DFT results

LDA gives calcite-type GaBO₃ (remark: doubtful) a hole effective mass (harmonic mean over directions) of 1.409 m_e.

PBE predicts that CrMoN2 [Pnnm] (remark: doubtful: the cells may differ in a second way, such as a distortion that only some of them made, so their differences needn't come from the stated change) has a theoretical density of 7.956 g/cc and an avg. NN distance r_NN of 2.086 angstrom.

PBEsol predicts that NiCu₃Al₃ [Cm] (-2.25% uniaxial deformation along [010], cell otherwise fixed) has a density of states within about 0.2 eV of the Fermi energy of 0.242 states/eV per atom, an E_strained − E_unstrained of 3.638 meV atom⁻¹ and a uniaxial stress (tension positive) of -3.921 GPa.

PET-OMat-S (machine-learned potential) gives Li₂Co₃TaO₈ [R3̄m] a G_VRH of 62.74 GPa, an isotropic Young's modulus in the Voigt–Reuss–Hill (VRH) scheme of 162.1 GPa, an elastic stiffness constant C11 of 217.1 GPa, an elastic stiffness constant C12 of 92.20 GPa, an elastic stiffness constant C13 of 76.26 GPa and an elastic stiffness constant C33 of 243.2 GPa.

HSE03 predicts that ordered Zr₀.₅Ti₀.₅O₂ [C2] has a calculated E_g of 4.91 eV. In the lab, Zr0.5Ti0.5O2 (alloy, Pbcn) shows a band gap of 3.65 eV (diffuse reflectance at room temperature).

PBEsol0 predicts that cubic perovskite RbPbI₃ has a calculated E_g of 2.47 eV.

LDA gives ordered VS₀.₂₅Se₁.₇₅ [P3m1] (using the Nb₄SSe₇ cell parameters) a calculated E_g of 0.00 eV.

PBE gives GeSi5 [P3m1] a calculated smallest direct gap of 1.166 eV.

MACE-MPA-0 (machine-learned potential) predicts that ScIn3O6 [R3] (-1% uniaxial strain along [0001]) has a V/N of 12.9 A^3/atom.

PET-OMAD-S (machine-learned potential) predicts that HfMoN₂ [P6̄m2] has a G_VRH of 170.9 GPa, an isotropic Young's modulus in the Voigt–Reuss–Hill (VRH) scheme of 428.1 GPa, an elastic stiffness constant C11 of 515.5 GPa, an elastic stiffness constant C12 of 149.9 GPa, an elastic stiffness constant C13 of 170.8 GPa and an elastic stiffness constant C33 of 591.7 GPa.

PBEsol predicts that ordered Si₀.₅Ge₀.₅ [P3m1] has a V/N of 21.4 A^3/atom.

r2SCAN+rVV10 predicts that SrFe4Sb12 [Im-3] (remark: doubtful) has a density of states within about 0.4 eV of the Fermi energy of 0.372 states/eV per atom and a DOS spin polarization near E_F of -80.39 %.